Calculated properties

PbHfO4 (No. 13), element: O, face: (1 1 0)
functional: DFT-r2SCAN
surface oxygen vacancy formation energy: -0.20 eV

Hf3Mo5Si4 (No. 6)
functional: DFT-r2SCAN
net magnetic moment μ: 0.00 μ_B/atom

PdIn2O4 (No. 14)
functional: the study of doping limits (r²SCAN+rVV10, against HSE06's band edges)
p-type Fermi level limit above E_v: 0.22 eV
n-type Fermi-level pinning position below the conduction band edge: -0.08 eV

SnSO4 (Pnma)
functional: DFT-HSE06
calculated min. direct gap: 5.60 eV
calculated band gap in the presence of spin-orbit coupling: 5.56 eV
mass density: 3.63 g/cm3
energy relative to competing phases: 10 meV atom⁻¹
measured: density 4.15 g/cm³

ordered MgW0.5Mo2.5S4 (No. 1), neutral Va_S, sulfur-rich environment
functional: r²SCAN+rVV10
formation energy: 3.49 eV

Cd2TeSe (P3m1)
functional: r²SCAN+rVV10
net magnetic moment μ: 0.00 μ_B/atom

Sc11Ge10 (No. 139)
functional: DFT-r2SCAN
elongation of the Wulff polyhedron: 1
Wulff shape flatness: 1.12
area fraction of the dominant facet family in the Wulff shape: 23 %
area-weighted mean surface energy from the Wulff construction: 1.26 J m⁻²
5 nm particle formation energy: -0.704 eV atom⁻¹
ECS sphericity: 0.98

Sr10Ca2Ga4Al10O32Te (No. 82)
functional: DFT-r2SCAN
formation energy: -3.04 eV atom⁻¹

ordered Ba0.5Sr0.5Bi3 (No. 123)
functional: r²SCAN+rVV10
net magnetic moment μ: 0.00 μ_B/atom

half-Heusler LiGaSn(310)
functional: DFT-r2SCAN
WF: 3.70 eV

NiMnF8 (No. 13)
functional: r²SCAN+rVV10
B_0: 45 GPa

Ag15CuGa8B8O32 (C2), (011) surface
functional: DFT-r2SCAN
γ_surf: 0.55 J m⁻²

Ca3MgHfSi3O12 (No. 206)
functional: DFT-r2SCAN
formation energy: -3.34 eV atom⁻¹

LiWP (No. 129)
functional: DFT-r2SCAN
net magnetic moment μ: 0.00 μ_B/atom

Th3ZrNi4Sn4 (No. 215)
functional: r²SCAN+rVV10
modulus of rigidity (G): 56 GPa
Young's modulus (Y): 145 GPa

KNbO3 (potassium niobium oxide) (No. 14)
functional: DFT-PBEsol
formation energy: -2.56 eV atom⁻¹
measured: KNbO3 (orthorhombic perovskite, Amm2): formation enthalpy -1336 kJ/mol (powder, 298 K, oxide melt solution calorimetry with thermochemical cycle)

ScGaSiO5 (No. 62)
functional: DFT-r2SCAN
average volume per atom: 12.3 A^3/atom

NaCl-type zirconium monoarsenide(100)
functional: DFT-r2SCAN
remark: on (100), next to Zr
r2SCAN E_act for surface dissociation of H2 (gas-phase initial state): 1.22 eV
r2SCAN activation energy for dissociation of adsorbed H2: 1.40 eV
H2 dissociation TS energy (r2SCAN): 1.22 eV
E_ads(dissociated H2, adjacent fragments, r2SCAN): 1.09 eV

Fe2AlB2 (P4/mbm)
functional: DFT-r2SCAN
formation energy: -0.31 eV atom⁻¹

CdSb2O6 (No. 150)
functional: DFT-HSE06
calculated bandgap: 2.93 eV
measured: CdSb2O6 (P-31m): band gap 3.48 eV (powder, diffuse reflectance)

TlPbSbO6 (No. 149)
functional: DFT-r2SCAN
net magnetic moment μ: 0.00 μ_B/atom

GaSnSbO6(100) (No. 102)
functional: DFT-r2SCAN
γ_surf: 1.42 J m⁻²

AlSbO4 (I41md)
functional: DFT-r2SCAN
average volume per atom: 10.2 A^3/atom

TlInS2 (thallium indium disulfide) (No. 15)
functional: a search for surface states (r²SCAN+rVV10)
calculated portion of the bandgap spanned by surface states: 0.00 eV
calculated intrusion of filled surface bands into the bulk gap: 0.00 eV
calculated extent of unoccupied surface states into the band gap: 0.00 eV